Simulation summary

AgAlTe₂ (silver aluminum telluride) in Pmn2₁, -0.8% isotropic strain within the (100) plane | DFT (r2SCAN) | minimum optical phonon frequency ω_min at the Γ point (imaginary modes negative) 21.03 cm⁻¹
ZnHgMg₂Te₄ in P-4m2 | DFT (PBEsol) | Debye characteristic temperature from elastic data 170.8 K
InSe (indium monoselenide) in C2/m, -4.5% uniaxial deformation along [001], cell otherwise fixed | HSE06+D3 | calculated electronic band gap 1.77 eV [measured: unstrained InSe (phase not stated): band gap 1.25 eV]
B8 aluminum arsenide, under uniaxial strain of +2% in the [0001] direction | AM05 | minimum optical phonon frequency ω_min at the Γ point (imaginary modes negative) 148.4 cm⁻¹
RuPt2Ag in P4/mmm | HISS | DOS within ~0.2 eV of EF 0.592 states/eV per atom | Fermi-surface average of vF 5.176 10⁵ m/s
Al₂CuSe₃Br in Cm | B3PW91 | calculated electronic band gap 2.75 eV
Al₂GaN₃ in P3m1, -1% isotropic strain within the (0001) plane | MS-PBEl | calculated Eg (direct) 3.196 eV [measured: Al2GaN3 (alloy, P63mc): band gap 4.87 eV (film, optical transmittance and reflectance)]
Ba3Ga2WO9 in P-3m1, on the lattice of Ba3In2WO9 | DFT (r2SCAN) | mean nearest-neighbour distance 2.150 angstrom | avg. NN distance at the Ga site (6 neighbors) 2.155 angstrom
TiGe in P6₃/mmc | DFT (r2SCAN) | resistivity ρ at 300 K 21.2 μΩ·cm [measured: TiGe (Pnma): resistivity 152.2 μΩ cm (298 K)]
L12 NiAu3 in Pm-3m | EAM (force field) | structural energy difference relative to the P4/mmm form -1.95 meV atom⁻¹
PbNiScLi in F-43m | DFT (PBEsol) (remark: doubtful) | low-frequency dielectric constant 31.7
Sn₄SrSe₅ in Immm | DFT (PBEsol) | formation energy -0.76 eV per atom